Calculated properties

At the DFT-LDA level, MgZnPb [#194] shows a N(E) within ~0.2 eV of EF of 0.375 states/eV per atom. According to HSE06 hybrid DFT, MgZnGeSiAs4 [I-4] has a calculated VBM–CBM gap of 1.73 eV. According to DFT (PBEsol), K2AgAsSeS3 [#8] has a mean distance d_avg of the 4 nearest atoms from the K site of 3.134 Å. At the DFT (PBEsol) level, Cr3C2 (chrome carbide) [#127] (+0.5% biaxial strain in the (110) plane) shows a volume per atom of 8.3 Å3/atom. When unstrained Cr3C2 (Pnma) is measured, the volume is 9.02 Å³/atom (diffraction). At the DFT (PBEsol) level, Ni6Mn5Fe [#12] (remark: doubtful) shows a lattice parameter along the a axis of 8.585 Å, a length of lattice vector b of 4.957 Å, a lattice constant c of 7.359 Å, a mass density of 8.826 g/cm^3, an average nearest-neighbour interatomic distance of 2.454 Å and a conventional unit-cell parameter β of 124.9 °. At the HSE06+D3 level, C4H12Si [#62] shows a lattice parameter along the a axis of 12.80 Å, a length of lattice vector b of 7.996 Å, a lattice constant c of 6.186 Å, a mass density of 0.926 g/cm^3, an average nearest-neighbour interatomic distance of 1.138 Å and a smallest first-neighbour distance of carbon of 1.092 Å. In experiments on it, a = 13.131, b = 8.198, c = 6.329 Å (single crystal, 100 K, single-crystal X-ray diffraction, on the paper's own axes). At the MS-B86bl level, TaFe3 [Pm-3m] shows a formation energy from the elements of -0.02 eV per atom. At the r2SCAN meta-GGA level, Cd3GeTe4 [#221] shows a mass density of 6.882 g/cm^3, an average nearest-neighbour interatomic distance of 3.028 Å, a lattice parameter along the a axis of 6.056 Å and a mean distance d_avg of the 6 nearest atoms from the Ge site of 3.028 Å. At the DFT (PBEsol) level, scheelite-type NaO4I (+1% biaxial strain in the (001) plane, other dimensions held) shows an average nearest-neighbour interatomic distance of 1.921 Å, a smallest first-neighbour distance of sodium of 2.556 Å and a d_max from Na to its first coordination shell of 2.561 Å. According to CHGNet 0.3.0 (machine-learned potential), Ba5Hf4O13 [#139] (+2% uniaxial strain along [001]) has a strain energy Es of 3.280 meV/atom and a uniaxial stress σ (positive in tension) of 3.241 GPa. According to HSE06+D3, fcc Ar [Fm-3m] (remark: doubtful: the result may have an error that comes from the set-up or the analysis) has a Young's modulus (Voigt–Reuss–Hill average) of 2.92 GPa, an elastic stiffness c11 of 4.92 GPa and an elastic stiffness c12 of 3.68 GPa. Measurements on Ar (Fm-3m) find a Young's modulus of 2.6 GPa (solid, 76.8 K, Hill average of single-crystal elastic constants), a C11 of 4.24 GPa (fcc, 10 K) and a C12 of 1.49 GPa (single crystal, 82 K, Brillouin scattering). At the PBEsol+D3(BJ) level, Li3AgI4 [#7] (remark: doubtful: it includes the strain energy of another functional's geometry) shows a formation energy from the elements of -1.25 eV per atom. According to DFT-LDA, NbFe4Co [#216] has a N(E) within ~0.2 eV of EF of 1.240 states/eV per atom, a near-EF spin polarization of -36.21 % and a maximum local spin moment of 1.493 μB. According to DFT (PBEsol), rock-salt barium sulfide has a volume per atom of 32.0 Å3/atom. Measurements on it find a volume of 32.58 Å³/atom (diffraction). At the DFT (PBEsol) level, TiCrIrZn [#216] shows a calculated VBM–CBM gap of 0.00 eV. At the r²SCAN+rVV10 level, a 2D sheet of Mo2S3Te (remark: doubtful) shows an IP of 6.18 eV. According to SevenNet-l3i5 (machine-learned potential), MnIn2Al6 [#190] has an elastic stiffness c44 of 12.95 GPa and a Poisson's ratio (Hill) of 0.416. At the r²SCAN+rVV10 level, C2H12F6N6Ti [#12] (+2.4% biaxial strain in the (001) plane) (remark: doubtful) shows a reciprocal of the direction-averaged inverse hole effective mass of 2.249 mₑ. At the HLE17 level, HAlSeO5 [C2/c] (on the lattice of HAlSO5) shows a calculated VBM–CBM gap of 3.81 eV. According to SOGGA, Lu2NBi [#129] (at 2 GPa) has a volume per atom of 20.5 Å3/atom. At the DFT (PBEsol) level, Ru2AgCu5 [P3m1] shows an optical reflectivity at a wavelength of 589 nm of 67.58 %, an index of refraction at 589 nm of 2.463, an optical extinction coefficient at a wavelength of 589 nm of 4.289, an index of refraction at 193 nm of 1.007 and an optical extinction coefficient at a wavelength of 193 nm of 1.902. According to HISS, PdPtSi2 [#26] has a calculated VBM–CBM gap of 0.00 eV. At the DFT (PBEsol) level, In7PAs4Sb2 [#160] shows a lowest q = 0 optical phonon frequency ν_opt (minus sign if imaginary) of 22.31 cm-1. According to PET-MAD-S 1.6 (machine-learned potential), ZrAgAl [#74] has a K0 of 110 GPa.